MgZn2In2O6 (Cm) / LDA / volume: 12 Å3/atom
orthorhombic Ta<sub>2</sub>Ti<sub>3</sub>WRu<sub>6</sub> (Immm) / PET-OMat-S (machine-learned potential) / volume: 15 Å3/atom
Sr2RuH6 (Fm-3m) / LDA / volume: 12 Å3/atom [observed: volume 12.19 Å³/atom (diffraction)]
stannite Zn<sub>2</sub>CuGaS<sub>4</sub> / PBEsol / volume: 19 Å3/atom [observed: volume 19.03 Å³/atom (299 K, diffraction)]
monoclinic Sc<sub>4</sub>Ag<sub>2</sub>HgAl (C2/m) / PBEsol / volume: 20 Å3/atom
tetragonal ZrSnO<sub>4</sub> (I4<sub>1</sub>md) / r²SCAN / volume: 13 Å3/atom
Ru2Al3Ga (C2) / HSE06 / volume: 14 Å3/atom
orthorhombic ordered Cs<sub>1.5</sub>Rb<sub>0.5</sub>PtBi<sub>2</sub> (Amm2) / r²SCAN / volume: 41 Å3/atom